rhombohedral molybdenum disulfide, [11-20] axis strained uniaxially by +1.5% | HSE06+D3(BJ) | calculated smallest direct gap: 2.118 eV
Cs<sub>2</sub>Li<sub>4</sub>Br<sub>5</sub>Cl (I-42m, no. 121), at 1 GPa | DFT (r2SCAN) | calculated smallest direct gap: 5.554 eV
Ga<sub>7</sub>P<sub>5</sub>As<sub>2</sub> (R3m, no. 160) | DFT-PBEsol | calculated smallest direct gap: 1.065 eV
YScIn<sub>2</sub>N<sub>4</sub> (Pmm2, no. 25), [001] axis strained uniaxially by -2% | evGW0@r2SCAN | calculated smallest direct gap: 2.680 eV
magnesium telluride (P3m1, no. 156) | hybrid DFT (HSE06) | calculated smallest direct gap: 3.299 eV; vs measured: MgTe (F-43m): band gap = 3.6 eV
Ge<sub>5</sub>STe<sub>4</sub> (C2/m, no. 12) | hybrid DFT (HSE06) | calculated smallest direct gap: 0.513 eV
ScAlF<sub>6</sub> (Fm-3m, no. 225) | GW (G0W0@HSE06) | calculated smallest direct gap: 12.30 eV
Rb<sub>2</sub>TlI<sub>3</sub> (Immm, no. 71), (001) biaxial strain, ε = +1.5% | LAK | calculated smallest direct gap: 3.800 eV
rhombohedral barium titanate, (10-10) biaxial strain, ε = +2% | AM05 | calculated smallest direct gap: 2.938 eV; vs measured: unstrained BaTiO3 (tetragonal, P4mm): smallest direct gap = 3.13 eV (single crystal, 298 K, from k^2 extrapolation, optical absorption edge)
KNa<sub>2</sub>Au<sub>3</sub>P<sub>2</sub> (R-3m, no. 166), [1-100], [0001] shear strain component = +3% | hybrid DFT (HSE06) | calculated smallest direct gap: 1.200 eV | energy relative to the unstrained cell: 0.948 meV/atom | shear stress: 0.427 GPa
silicon disulfide (Pnnm, no. 58) | DFT (LDA) | calculated smallest direct gap: 0.803 eV
CdAl<sub>2</sub>Te<sub>2</sub>Se<sub>2</sub> (C2, no. 5) | r2SCAN-L | calculated smallest direct gap: 1.925 eV
wurtzite zinc oxide (P6<sub>3</sub>mc, no. 186), (10-10) biaxial strain, ε<sub>∥</sub> = -2.25%, ε<sub>⊥</sub> = 0 | DFT (LDA) | calculated smallest direct gap: 0.803 eV; vs measured: unstrained ZnO (P63mc): band gap = 3.2 eV (300 K)
strontium orthostannate (Pbam, no. 55) | DD-RSH-CAM | calculated smallest direct gap: 5.743 eV; vs measured: Sr2SnO4 (Cmce): optical gap = 4.6 eV (roughly, at an unstated temperature, by optical absorption)
BaAl<sub>2</sub>SiSe<sub>6</sub> (P1, no. 1) | mTASK | calculated smallest direct gap: 4.294 eV
BaAg2GeSSe3 (P1), +1% uniaxial strain along [100] | GW (G0W0@r2SCAN) | calculated smallest direct gap: 1.588 eV
double perovskite strontium aluminum tantalate (Fm-3m, no. 225), [001] axis strained uniaxially by -1.2% | GLLB-SC | calculated smallest direct gap: 6.255 eV
TlTeH (P-1, no. 2) | PBE0-1/3+SOC | calculated smallest direct gap: 0.986 eV
TlInCl3 (R3), +0.75% biaxial strain in the (0001) plane | DD-r2SCANH | calculated smallest direct gap: 4.026 eV
TiGeO<sub>4</sub> (Cmmm, no. 65), [001] axis strained uniaxially by -0.75% | hybrid DFT (HSE06) | calculated smallest direct gap: 2.901 eV
Be<sub>2</sub>CdHgSe<sub>4</sub> (I-4, no. 82) | LAK | calculated smallest direct gap: 2.020 eV
Al<sub>4</sub>P<sub>3</sub>As (P-4m2, no. 115), [100] axis strained uniaxially by +0.8% | hybrid DFT (HSE06) | calculated smallest direct gap: 2.158 eV
LaLuCu2O2Se2 (P4mm), -2.4% uniaxial strain along [100], other dimensions held | hybrid DFT (HSE06) | calculated smallest direct gap: 2.175 eV
LiTiPdAl (F-43m) | AM05 | calculated smallest direct gap: 1.226 eV